BiAuCl6 (P-1): theory against experiment

### Volume
| source | value | notes |
|---|---|---|
| r2SCAN+rVV10 | 26.44 Å³/atom | calculated |
| measured | 27.10 Å³/atom | diffraction |